Formula, Space group, Theory, Volume per atom [Å³ per atom], expt.
rhombohedral BiHgK, No. 160, r2SCAN+rVV10, 38, -
tetragonal NH4BF4, No. 81, r2SCAN+rVV10, 10, NH4BF4 (Pnma): volume = 9.38 Å³/atom (diffraction)
trigonal CuNiLi5Si2, No. 156, r2SCAN meta-GGA, 12, -
rhombohedral Au3Cs3Sb2, No. 166, r2SCAN+rVV10, 36, -